orthorhombic SrAuZn2Ga (Imm2, orthorhombic) by LDA => density of states within about 0.2 eV of the Fermi energy 0.465 states/eV per atom
tetragonal Ba2O (P4/nmm, tetragonal) by LDA => density of states within about 0.2 eV of the Fermi energy 0.723 states/eV per atom
w-BN (P63mc) by r²SCAN => calculated lowest direct bandgap 8.956 eV [experiment: BN (hexagonal (h-BN), P63/mmc): smallest direct gap 6.4 eV (film, 300 K, photocurrent spectroscopy)]
tetragonal Sr3Ga2O6 (I4/mmm, tetragonal) by r2SCAN+rVV10 => m_e* 0.38 m_0
Ru3Rh2Ag (P3m1) by HSE => calculated band gap E_g 0.00 eV
trigonal Cu2Ga3 (P-3m1, trigonal) by HSE (remark: without LO-TO splitting) => top zone-centre optical mode 223 cm^-1
rhombohedral In5PSb4 (R3m, rhombohedral) by r2SCAN+SOC => formation enthalpy -0.23 eV/atom
alpha-NaFeO2-type SrHfN2 (R-3m) by PET-MAD-S 1.6 (machine-learned potential) => formation enthalpy -1.65 eV/atom